Q: What does HSE06 give for RbYSe₂ (P6₃/mmc, no. 194)?
A: The theoretical smallest valence-to-conduction band separation at the same k-point is 3.62 eV.

Task: estimate the r2SCAN result for K₇Mn₂O₆Br₃ (P6̄, no. 174).
Answer: theoretical smallest valence-to-conduction band separation at the same k-point 2.81 eV

Q: What does r2SCAN give for Na4GaS3 (I-4)?
A: The theoretical smallest valence-to-conduction band separation at the same k-point is 1.50 eV.

Q: What does HSE06 give for 2H-MoTe2 (P63/mmc)?
A: The theoretical smallest valence-to-conduction band separation at the same k-point is 1.41 eV.
Experiment gives MoTe2 (P63/mmc) a smallest direct gap of 1.03 eV (room-temperature photoluminescence).